[DFT-r2SCAN] weberite-type calcium pyroantimonate: first-order pressure coefficient of the electronic gap = 54.6 meV/GPa, computed derivative of the band gap with respect to ln V = -8.48 eV, computed slope of the minimum direct gap vs. ln(V/V_0) = -8.67 eV, bulk modulus of elasticity = 155 GPa [expt.: bulk modulus = 154.6 GPa (295 K, high-pressure X-ray diffraction to 9.23 GPa)]
[r2SCAN+rVV10] SrPaCl6 (space group R-3): first-order pressure coefficient of the electronic gap = -12.0 meV/GPa, computed derivative of the band gap with respect to ln V = 0.22 eV, computed slope of the minimum direct gap vs. ln(V/V_0) = 0.22 eV, relative change in magnetic moment per unit volumetric strain, (dM/M)/(dV/V) = 0.02, bulk modulus of elasticity = 18.3 GPa
[DFT-r2SCAN] monoclinic ordered Mg₀.₅Zn₀.₅TiO₃ (space group C2/c, no. 15): first-order pressure coefficient of the electronic gap = -12.0 meV/GPa, computed derivative of the band gap with respect to ln V = 1.31 eV, computed slope of the minimum direct gap vs. ln(V/V_0) = 0.93 eV, bulk modulus of elasticity = 109 GPa
[r2SCAN+rVV10] rhombohedral CaSe₃Sn (space group R3̄, no. 148): first-order pressure coefficient of the electronic gap = 91.1 meV/GPa, computed derivative of the band gap with respect to ln V = -4.80 eV, bulk modulus of elasticity = 52.7 GPa
[DFT-r2SCAN] monoclinic CuLaMgS₃ (space group P2₁/m, no. 11): first-order pressure coefficient of the electronic gap = -6.4 meV/GPa, computed derivative of the band gap with respect to ln V = 0.42 eV, computed slope of the minimum direct gap vs. ln(V/V_0) = 0.13 eV, bulk modulus of elasticity = 65.9 GPa
[r2SCAN+rVV10] K2Se2 (space group P-62m): first-order pressure coefficient of the electronic gap = -45.6 meV/GPa, computed derivative of the band gap with respect to ln V = 0.87 eV, computed slope of the minimum direct gap vs. ln(V/V_0) = -0.48 eV, bulk modulus of elasticity = 19.1 GPa
[r2SCAN+U] orthorhombic AlCoMg₁₄O₁₆ (space group Pmmm, no. 47): first-order pressure coefficient of the electronic gap = 40.3 meV/GPa, computed derivative of the band gap with respect to ln V = -6.80 eV, relative change in magnetic moment per unit volumetric strain, (dM/M)/(dV/V) = -0.01, bulk modulus of elasticity = 169 GPa
[DFT-r2SCAN] trigonal F₆IrMg (space group P312, no. 149): first-order pressure coefficient of the electronic gap = -2.3 meV/GPa, computed derivative of the band gap with respect to ln V = 0.16 eV, computed slope of the minimum direct gap vs. ln(V/V_0) = 0.05 eV, relative change in magnetic moment per unit volumetric strain, (dM/M)/(dV/V) = 0.05, bulk modulus of elasticity = 70.1 GPa